DFT results

r²SCAN+rVV10 gives NaBaP (space group P-62m) (remark: without LO-TO splitting) an ω_max(Γ) of 215 1/cm.
PBEsol gives AlZn (space group P-6m2, no. 187) (wavelength: 633, thickness: 10) a color coordinate b* of 0.00, a chroma C* of 0.00, a solar absorptance αs (flat surface) of 9 %, a daylight transmittance at a film thickness of 10 nm of 10 %, a width of the hyperbolic energy window of 0.00 eV and a reflectance difference between polarizations at 633 nm of 1 points.
Measurements on Na3PO2S2 (Pbca) find a volume of 18.17 Å³/atom (diffraction). r2SCAN predicts that Na3PO2S2 (space group Pnma, no. 62) has an average volume per atom of 18 Å3/atom.
PBEsol, quasi-harmonic to first order gives NaCl-type HoP an average linear thermal expansion coefficient from 300 to 1000 K calculated with PBEsol of 9.4 ppm/°C, an orientationally averaged linear TEC α at T = 300 K (GGA-PBEsol) of 8.9 ppm/°C and a thermodynamic Gruneisen parameter γth from PBEsol at T = 300 K of 1.41.
In experiments on TiH2 (Fm-3m), the resistivity is 71 μΩ cm (polycrystal, 298 K, AC impedance at 10 Hz). PBEsol gives ε-TiH2 (space group I4/mmm) an intrinsic resistivity at 300 K of 23 μΩ cm.
r2SCAN gives SrNa2GeO4 (space group Cmc21, no. 36) a static εr of 12.
r2SCAN predicts that Zr5Sc5Si6 (space group Amm2, no. 38) has a formation enthalpy of -0.8 eV/atom.
G₀W₀@r²SCAN (with r²SCAN's spin-orbit coupling added) gives In2MgSe4 (space group R-3m, no. 166) a calculated minimum direct band gap (G0W0+SOC) of 1.61 eV and a calculated G0W0+SOC direct–fundamental gap difference of 0.00 eV.
r2SCAN predicts that Be2ZrH (space group P-6m2, no. 187) has an electrical resistivity due to phonon scattering at 300 K in the direction of highest conductivity, calculated with r²SCAN of 8.37 μΩ cm, a maximum-to-minimum directional resistivity ratio from the r²SCAN functional of 2.35, a resistivity due to phonon scattering at 77 K, calculated with Ziman's formula of 1.18 μΩ cm, a phonon-limited (1/ρ)(dρ/dT) at T = 300 K from r2SCAN of 0.481 % per K, a τ_Drude (300 K, r2SCAN) of 12.4 fs and a Drude plasma frequency calculated with r2SCAN of 5.39 eV.
PBEsol predicts that Ni3In2Se2 (space group R-3m) (compare: mixture) has a PBEsol equilibrium volume of 16.58 Å3/atom and a PBEsol formation energy of -0.352 eV/atom.
Boltzmann equation in PET-OMat, on a structure that the potential relaxed and DFT didn't gives URb4O5 (space group I4, no. 79) (temperature: 300) an average lattice thermal conductivity at 300 K from the Boltzmann transport equation with a machine-learned potential of 1.59 W/(m·K), a lattice thermal conductivity along the most conductive direction at 300 K from the Boltzmann transport equation with a machine-learned potential of 1.75 W/(m·K), a min. principal κL (300 K, BTE, MLIP) of 1.26 W/(m·K), a ratio of κL along the most conductive direction to that along the least conductive at 300 K (Boltzmann transport, ML interatomic potential) of 1.40, an isotopically pure mean κL at 300 K (MLIP, BTE) of 1.59 W/(m·K) and a mode-averaged relative phonon linewidth ⟨Γ/ω⟩ (MLFF + BTE, 300 K) of 5.4 %.
r2SCAN gives BaN3F (space group P4/nmm, no. 129) a formation enthalpy of -1.4 eV/atom.
HSE06 gives Ti7Cd5PbO20 (space group P1, no. 1) a calculated bandgap of 3.0 eV.
r²SCAN+rVV10 predicts that PtNa2Te2 (space group Immm, no. 71) (remark: without LO-TO splitting) has an ω_max(Γ) of 190 1/cm.
r2SCAN predicts that Zn5TmLi3 (space group P-3m1, no. 164) has a bulk modulus of 58 GPa.
r²SCAN, for one domain at 0 K predicts that MgNaSeCl (space group Pmc21, no. 26) has an absolute c-axis piezoelectric strain coefficient d33 of 23.4 pC/N.